Simulation summary

At the GGA-PBEsol level, orthorhombic NiSi (No. 62) (+2.25% shear strain between [100] and [010]) shows a theoretical electronic band gap of 0.00 eV. In experiments on unstrained NiSi (Pnma), the band gap is 0 eV (metallic, no gap).
At the LAK level, Hf4AuAgAl6 (No. 12) (+2% biaxial strain in the (001) plane) (remark: doubtful: the average over energy may be far from the value at the Fermi level itself, and can even change the other way) shows a N(E) within ~0.4 eV of E_F of 0.582 states/eV per atom.
According to MACE-MPA-0 (machine-learned potential), PdAu (No. 166) has a volume of 16.7 Å³ per atom.
At the PET-MAD-S 1.6 (machine-learned potential) level, Mg2Cd2SeTe3 (Amm2) shows an E_f of -0.89 eV/atom.
According to GGA-PBE, wurtzite ZnS (-1.5% uniaxial strain along [1-100]) has a theoretical electronic band gap of 2.04 eV. Measurements on unstrained ZnS (2H, P63mc) find a band gap of 3.91 eV (2 K, gap at Gamma).
According to HSE06, zinc blende CdS (No. 216) (-3% biaxial strain in the (001) plane, other dimensions held) has a theoretical smallest valence-to-conduction band gap at the same k-point of 2.324 eV. Experiment gives unstrained CdS (sphalerite, F-43m) a band gap of 2.4 eV.
According to rev-vdW-DF2, CdSn3O4 (No. 99) (on the lattice of MgSn3O4) (remark: doubtful: the gap is so narrow that the bands may be inverted) has a hole conductivity effective mass (directional harmonic mean) of 0.780 m_e.
At the RPBE level, HfSiO4 (No. 119) (-1.5% biaxial strain in the (001) plane) shows an E_strained − E_unstrained of 4.998 meV per atom and a direction-averaged in-plane stress σ_ip (positive for tension) of -4.553 GPa.
According to RPBE, KLiNb2O6 (R3m) (R3m order with 70% unlike pairs) (remark: doubtful: it includes the strain energy of another functional's geometry) has an E_f of -2.23 eV/atom.
According to r²SCAN, a two-dimensional (2D) nanosheet of CrMoO6 (+0.5% biaxial strain in its plane) (remark: doubtful) has an ionization potential of 9.13 eV.
At the LDA level, In4GeTe7 (P-3m1) shows a N(E) within ~0.4 eV of E_F of 0.408 states/eV per atom.
According to MACE-MPA-0 (machine-learned potential), RbOs2C6 (Fd-3m) (remark: without LO-TO splitting) has a top zone-centre optical mode of 967 cm⁻¹.
According to MACE-MPA-0 (machine-learned potential), half-Heusler TbNiSb has a volume of 21.6 Å³ per atom. Measurements on it find a volume of 21.11 Å³/atom (diffraction).
At the PET-OMAD-S (machine-learned potential) level, Ta2O5 (No. 59) (-0.5% biaxial strain in the (001) plane) shows a volume of 13.7 Å³ per atom. Measurements on unstrained Ta2O5 (Pmmm) find a volume of 12.73 Å³/atom (diffraction).
At the r²SCAN level, InGaScAlO6 (No. 8) (+1.2% biaxial strain in the (001) plane) shows a hole conductivity effective mass (directional harmonic mean) of 2.793 m_e.
According to LAK, YMo4N5 (P4/mmm) has a N(E) within ~0.2 eV of E_F of 0.699 states/eV per atom.
At the GGA-PBEsol level, a two-dimensional (2D) nanosheet of W2MoS5Se (remark: doubtful) shows an ionization potential of 5.55 eV.
At the PET-OMat-S (machine-learned potential) level, Ti2VPt (No. 225) shows a bulk modulus B_0 of 155 GPa.
According to GGA-PBE, MoW2S9 (Cmmm) (at 2 GPa) has a N(E) within ~0.4 eV of E_F of 0.637 states/eV per atom.
At the PET-OMat-S (machine-learned potential) level, ZnSe (No. 129) (remark: doubtful: it includes the strain energy of another functional's geometry) shows an E_f of -0.54 eV/atom. Experimentally, ZnSe (F-43m) has a formation enthalpy of -38 kcal/mol, or -0.824 eV/atom (298 K).
At the GGA-PBEsol level, orthorhombic MgSiN2 (Pna21) (+2% uniaxial strain along [100]) shows an a-axis length of 5.382 Å, a cell parameter along the b axis of 6.414 Å, a lattice constant c of 4.985 Å, a ρ of 3.103 g/cm^3, a ⟨d_NN⟩ of 1.829 Å and a shortest N–neighbor distance in the first coordination shell of 1.738 Å. As measured, MgSiN2 (Pna21) has a = 5.282, b = 6.459, c = 4.986 Å (293 K, powder XRD, on the paper's own axes). As measured, unstrained MgSiN2 (Pna21) has a density of 3140 kg/m³ (ceramic, 300 K).
According to GGA-PBE, FeCoSi4 (No. 74) has an E_f of -0.36 eV/atom.
At the r²SCAN level, SnSi2Ge3 (No. 119) shows a volume of 23.5 Å³ per atom.
At the PBE+D3(BJ) level, ordered WS1.5Se0.5 (No. 156) shows a volume of 18.0 Å³ per atom.